DFT results

compound	space group	system	expt.	theory	remark	result
beta-TaNO	-	Ge-on-N substitution, 1/8 substitution	-	PBE	-	unit-cell parameter a 5.100 Å; lattice constant b 5.224 Å; lattice constant c 5.421 Å; avg. dopant–NN distance (4 neighbors) 2.336 Å; per-atom volume change ΔV/V$_{0}$ 7.028 %
ordered ZnS$_{0.5}$Se$_{0.5}$ (11$\bar{2}$0) surface	No. 160	7.9 Å thin film	-	r2SCAN	-	electron affinity (EA) 3.6 eV
wurtzite AlAs (10$\bar{1}$0) surface	No. 186	10.4 Å thin film	AlAs (F-43m): electron affinity 3.5 eV (300 K)	HSE06@PBE	-	electron affinity (EA) 3.5 eV
CdHgSSe (11$\bar{2}$0) surface	No. 160	4.3 Å thin film	-	HSE06	-	computed E$_{gap}$ 2.4 eV
AgPt$_{3}$Au$_{2}$	No. 5	-	-	EAM (force field)	-	volume per atom 16 A^3/atom
YTaO$_{4}$	No. 12	Hf-on-Ta substitution, Hf doping level: 16.7%	-	PBE	-	net spin magnetisation per cell 1.003 μ_B; maximum site-projected spin moment 0.376 μ_B
ordered Ga$_{0.75}$Al$_{0.25}$As	No. 156	-	Ga0.75Al0.25As (alloy, F-43m): band gap 1.81 eV (film, 300 K, direct, reflectivity)	RPBE	-	computed largest eigenvalue gap in the neighborhood of the Fermi level 0.612 eV; computed energy gap between occupied and unoccupied states 0.612 eV
ordered MoTe$_{1.5}$S$_{0.5}$	No. 8	-	-	r2SCAN+rVV10	-	mean interlayer distance 7.008 Å
LaCuSbO	No. 129	-	-	r2SCAN	-	mean density of states in a window of roughly ±0.4 eV centred on E$_{F}$ 0.317 states/eV per atom
HfZrCN	P4/mmm	-	-	SevenNet-0 (machine-learned potential)	-	heat of formation -1.4 eV atom⁻¹
VWGe$_{2}$Si$_{2}$ (010) surface	No. 65	16.1 Å thin film	-	PBE	-	electron work function 4.5 eV
α-GeS	-	2D form, 1 ML	bulk GeS (Pnma): smallest direct gap 1.6 eV (single crystal, room-temperature absorption)	PBE0@PBE	-	computed E$_{g}$^dir 3.208 eV
TiMoN$_{2}$	No. 174	W-on-Mo substitution (site 1 of 3), 1/9 substitution	-	PBE	-	energy of substitution 0.1 eV
r-BN	No. 160	neutral O interstitial, 50-atom supercell, N-rich conditions	-	optB86b-vdW	doubtful: it includes the strain energy of another functional's geometry	formation energy E$_{f}$ 1.5 eV
Al$_{3}$Au	No. 221	-	-	PBE	-	volume per atom 17 A^3/atom
HfZrO4	Pc	(010) surface, 5.3 Å film	-	SevenNet-0 (machine-learned potential)	-	E$_{surf}$ 1.0 J m⁻²
TiTaSi$_{2}$	No. 71	neutral missing Ta atom, +1% biaxial strain in the (010) plane of the ordered structure, 32-atom supercell, referenced to the pure elements	-	PBEsol	doubtful: it includes the strain energy of another functional's geometry	formation energy E$_{f}$ 2.2 eV
SnPtS4	Imma	-	-	LDA	-	computed E$_{gap}$ 0.6 eV
HfZr$_{2}$S$_{6}$	No. 164	-	-	HSE03	-	computed largest eigenvalue gap in the neighborhood of the Fermi level 1.456 eV; computed energy gap between occupied and unoccupied states 1.456 eV
Ga2ScInO6	P1	-	-	SevenNet-0 (machine-learned potential)	-	heat of formation -2.1 eV atom⁻¹
Cu$_{2}$ZnGeSe$_{4}$	No. 82	Al-on-Zn substitution, 1/4 substitution	-	PBE+rVV10L	doubtful: it includes the strain energy of another functional's geometry	energy of substitution -0.1 eV
Sb$_{2}$Te$_{3}$	No. 12	-	Sb2Te3 (rhombohedral, R-3m): density 6.5 g/cm³	PBE+D3(BJ)	-	unit-cell parameter a 7.398 Å; lattice constant b 4.260 Å; D$_{calc}$ 6.488 g/cm^3; mean distance to the closest neighbouring atom 3.027 Å; mean nearest-neighbour (NN) distance of antimony for a coordination number of 6 3.074 Å
WMoSi4	-	(100) film, about 8 Å thick ({001} on the underlying tetragonal axes), with As for the outermost Si	-	PBE	-	electron work function 4.7 eV
ordered PdTe$_{0.5}$Se$_{1.5}$	No. 4	-	-	r2SCAN	doubtful: it includes the strain energy of another functional's geometry	heat of formation -0.3 eV atom⁻¹